First-principles data

the Hubbard-I limit (on PBEsol, with multiplets scaled to measurement) predicts that Sm3BiN in Pm-3m has an E(empty 4f) − E_F of 0.50 eV and a rare-earth valence (Hubbard-I) of 3.